Within rev-vdW-DF2, hexagonal InN (indium(III) nitride) (space group P63/mmc, #194) is found to have a volume of 13.5 Å³/atom. When InN (P63mc) is measured, the volume is 15.39 Å³/atom (diffraction).